DFT results

## EuPtAs in I41md
DFT (r2SCAN) results
volume: 22 Å³ per atom

## CaNi2.5Zn2.5 in No. 191, random mixed crystal
DFT (r2SCAN) results
volume: 15 Å³ per atom

## GaTi8N4 in No. 87
DFT (r2SCAN) results
volume: 12 Å³ per atom

## Bi5Fe2O12 in C2/m
DFT (r2SCAN) results
volume: 14 Å³ per atom

## Y5Ge1.5Si1.5 in No. 193, random mixed crystal
DFT (r2SCAN) results
volume: 25 Å³ per atom

## CaAl1.5V0.5O4 in No. 62, random mixed crystal
r2SCAN+U results
volume: 10 Å³ per atom

## diindium selenide in No. 58
r2SCAN+rVV10 results
volume: 28 Å³ per atom

## chalcopyrite copper iron disulfide
DFT (r2SCAN) results
volume: 18 Å³ per atom
measured: volume 18.22 Å³/atom (diffraction)

## hexagonal lanthanum oxysulphide
DFT (r2SCAN) results
volume: 20 Å³ per atom
measured: volume 19.70 Å³/atom (diffraction)

## GdCo2Ge2 in I4/mmm
DFT (r2SCAN) results
volume: 16 Å³ per atom

## In2GaPaBr8 in No. 10
r2SCAN+rVV10 results
volume: 37 Å³ per atom

## Nb0.125Zr0.875O2 in No. 14, random mixed crystal
DFT (r2SCAN) results
volume: 12 Å³ per atom

## smithsonite (zinc(II) carbonate) in No. 167
DFT (r2SCAN) results
volume: 9 Å³ per atom
measured: volume 9.39 Å³/atom (diffraction)

## PtTeS in No. 164, random mixed crystal
r2SCAN+rVV10 results
volume: 23 Å³ per atom

## Np0.5Hf0.5N in No. 225, random mixed crystal
DFT (r2SCAN) results
volume: 13 Å³ per atom

## titanium trialuminide in No. 139
DFT (r2SCAN) results
volume: 16 Å³ per atom